{"formula": "TaNb3O8", "sg": "Immm", "xc": "MACE-MPA-0 (machine-learned potential)", "ΔH_f [eV/atom]": -2.65}
{"formula": "CuPtCo", "sg": "No. 99", "xc": "WC", "remark": "doubtful: it includes the strain energy of another functional's geometry", "ΔH_f [eV/atom]": 0.00}
{"formula": "MgGeO3", "sg": "Cm", "xc": "GGA-PBEsol", "ΔH_f [eV/atom]": -2.05, "measured": "MgGeO3 (phase not stated): formation enthalpy -1208.3 kJ/mol (298 K)"}
{"formula": "SnAu2SrSe3S", "sg": "No. 1", "xc": "PET-MAD-S 1.6 (machine-learned potential)", "ΔH_f [eV/atom]": -0.78}
{"formula": "AlCo2Zr2", "sg": "No. 127", "xc": "r²SCAN", "ΔH_f [eV/atom]": -0.34}
{"formula": "PtFeZr2SbAs", "sg": "No. 9", "xc": "r²SCAN", "ΔH_f [eV/atom]": -0.84}
{"formula": "Zn2AgMg4Sr", "sg": "No. 166", "xc": "rVV10", "remark": "doubtful: it includes the strain energy of another functional's geometry", "ΔH_f [eV/atom]": -0.11}
{"formula": "Cu8Ti", "sg": "No. 139", "xc": "PET-OMat-S (machine-learned potential)", "ΔH_f [eV/atom]": 0.01}
{"formula": "Y2PtAl", "sg": "P4/mmm", "xc": "GGA-PBEsol", "ΔH_f [eV/atom]": -0.80}
{"formula": "Mg2MnNi3", "sg": "P63/mmc", "xc": "GGA-PBEsol", "ΔH_f [eV/atom]": -0.16}
{"formula": "TaCu3SSe3", "sg": "No. 160", "xc": "PET-OMat-S+D3(BJ) (machine-learned potential)", "ΔH_f [eV/atom]": -0.47}
{"formula": "W2O3I2Br2", "sg": "No. 1", "xc": "rev-vdW-DF2", "ΔH_f [eV/atom]": -1.39}
{"formula": "Nb2TeSeS2", "sg": "Pm", "xc": "SCAN+rVV10", "remark": "doubtful: it includes the strain energy of another functional's geometry", "ΔH_f [eV/atom]": -0.94}
{"formula": "Co2Ni5RuGe2Si6", "sg": "P1", "xc": "GGA-PBEsol", "ΔH_f [eV/atom]": -0.51}
{"formula": "Sr2CaIn4O9", "sg": "R32", "xc": "SevenNet-0+D3(BJ) (machine-learned potential)", "ΔH_f [eV/atom]": -2.13}
{"formula": "AgInTe2", "sg": "I-42d", "xc": "DFT-LDA", "remark": "doubtful: it includes the strain energy of another functional's geometry", "ΔH_f [eV/atom]": -0.19, "measured": "formation enthalpy -115 kJ/mol (at 298 K, by electromotive force measurements)"}